Calculations on tetragonal MgCdSe2 in P-4m2, No. 115 with HISS yield a calculated bandgap energy Eg from HISS of 2.90 eV and a calculated HISS minimum direct gap minus fundamental gap of 0.00 eV. Experiment gives ZnCN2 (I-42d) a band gap of 4.32 eV (indirect gap). Calculations on tetragonal ZnCN2 in I-42d, No. 122 with HISS yield a calculated bandgap energy Eg from HISS of 5.55 eV and a calculated HISS minimum direct gap minus fundamental gap of 0.41 eV. In the lab, CdGa2S4 (I-4) shows a band gap of 3.44 eV. With HISS, we obtain for defect chalcopyrite CdGa2S4 in I-4, No. 82 a calculated bandgap energy Eg from HISS of 3.82 eV and a calculated HISS minimum direct gap minus fundamental gap of 0.00 eV. With HISS, we obtain for SrCaSi in Pnma a calculated bandgap energy Eg from HISS of 0.98 eV and a calculated HISS minimum direct gap minus fundamental gap of 0.00 eV. With HISS, we obtain for monoclinic NaCdSbS3 in C2/c, No. 15 a calculated bandgap energy Eg from HISS of 2.74 eV and a calculated HISS minimum direct gap minus fundamental gap of 0.18 eV. Experiment gives Zn3WN4 (Pmn21) a band gap of 4.0 eV (powder, diffuse reflectance). Calculations on Zn3WN4 in Pmn21 with HISS yield a calculated bandgap energy Eg from HISS of 4.47 eV and a calculated HISS minimum direct gap minus fundamental gap of 0.16 eV. Calculations on tetragonal CuBe2GaS4 in I-42m, No. 121 with HISS yield a calculated bandgap energy Eg from HISS of 3.86 eV and a calculated HISS minimum direct gap minus fundamental gap of 0.17 eV.